Formula & Symmetry & Case & Functional & Remark & top zone-centre optical mode [1/cm] & lab value \\
\hline
Heusler CrFe2Ga & Fm-3m & - & AM05 & without LO-TO splitting & 291 & - \\
Hf₂N₆Ti₃Zr & C2/m & - & DFT (PBEsol) & without LO-TO splitting & 561 & - \\
F₂O₆P₂Zr & P-3m1 & +3% biaxial (0001) strain at constant perpendicular cell length & rVV10 & without LO-TO splitting & 1054 & - \\
AuPtSn₄ & P4/mmm & - & PET-OMat-S (machine-learned potential) & without LO-TO splitting & 137 & - \\
Ba₂FHI₂ & P-4m2 & - & DFT (PBEsol) & without LO-TO splitting & 761 & - \\
Pd5Si & R32 & - & PET-OMat-S (machine-learned potential) & without LO-TO splitting & 221 & - \\
Cd₆S₃Se₂Te & R3m & - & PET-OMat-S (machine-learned potential) & without LO-TO splitting & 274 & - \\
LaPRh & I4₁md & ε_[110] = -2.4%, uniaxial & DFT (r2SCAN) & without LO-TO splitting & 321 & - \\
TiAl2 & Cmmm & +2.25% shear strain between [100] and [001] & EAM (force field) & without LO-TO splitting & 404 & - \\
ordered Cd₀.₈Mg₀.₂Se₀.₄Te₀.₆ & Imm2 & - & hybrid DFT (HSE06) & without LO-TO splitting & 282 & - \\
BeCuGaSe3 & Cm & - & DFT (r2SCAN) & without LO-TO splitting & 511 & - \\
CdMgZnSSe2 & Cc & - & DFT (r2SCAN) & without LO-TO splitting & 340 & - \\
β-zirconium monosilicide & Cmcm & - & HISS & without LO-TO splitting & 414 & - \\
Pd₂PtSn & P4/mmm & -4.5% biaxial (001) strain at constant perpendicular cell length & DFT (PBEsol) & without LO-TO splitting & 258 & - \\
IrNbTa₂ & Fm-3m & - & HSE12s & without LO-TO splitting & 249 & - \\
ordered Hg₀.₂Zn₀.₈S & I-4 & (001)-plane biaxial strain: +1.6% & DFT (r2SCAN) & without LO-TO splitting & 319 & - \\
IrNb₆Ni & Pm-3 & - & MACE-MPA-0 (machine-learned potential) & without LO-TO splitting & 217 & - \\
Ti3Ta2NbMn3Ru3 & Cmm2 & - & hybrid DFT (HSE06) & without LO-TO splitting & 354 & - \\
CdPbTeO6 & P312 & on the lattice of CdSnTeO6 & DFT (r2SCAN) & without LO-TO splitting & 698 & - \\
GaMn₄Si₄Zn₃ & Amm2 & same cell size and shape as Mn₄Zn₃GaGe₄ & PET-OMat-S (machine-learned potential) & without LO-TO splitting & 338 & - \\
tellurium (Te) & P3₁21 & P = 1.5 GPa & DFT (PBEsol) & without LO-TO splitting & 126 & Te (P3121) at ambient pressure: highest zone-centre phonon = 141.2 cm⁻¹ (powder, Raman) \\
ordered Sn₀.₅Ge₀.₅Se₀.₅Te₀.₅ & P2₁/m & ε_[010] = +2%, uniaxial & rVV10 & without LO-TO splitting & 182 & - \\
barium hexafluorosilicate (BaSiF₆) & R-3m & ε_[0001] = +2%, uniaxial & DFT (r2SCAN) & without LO-TO splitting & 712 & - \\
ordered ZrSSe₀.₅Te₀.₅ & P3m1 & (0001)-plane biaxial strain: +0.5% & rVV10 & without LO-TO splitting & 300 & - \\
ordered InP₀.₇₅Sb₀.₂₅ & I-42m & - & DFT (r2SCAN) & without LO-TO splitting & 321 & - \\
Lu₂Se₇Zr₂ & Fd-3m & - & SevenNet-l3i5 (machine-learned potential) & without LO-TO splitting & 245 & - \\
Cu₃Ni₂Sr & P6/mmm & - & DFT (PBEsol) & without LO-TO splitting & 273 & - \\
C₄Nb₃Si₂Ti₃ & P3m1 & - & DFT (PBEsol) & without LO-TO splitting & 669 & - \\
Ta₄W₅ & P-3m1 & - & PET-OMat-S (machine-learned potential) & without LO-TO splitting & 189 & - \\
Co₃Si & Fm-3m & - & HISS & without LO-TO splitting & 317 & - \\
InV₂ & I4/mmm & - & DFT (PBEsol) & without LO-TO splitting & 298 & - \\
A15 Mo3Sn & Pm-3n & -1% biaxial strain in the (001) plane & HISS & without LO-TO splitting & 270 & - \\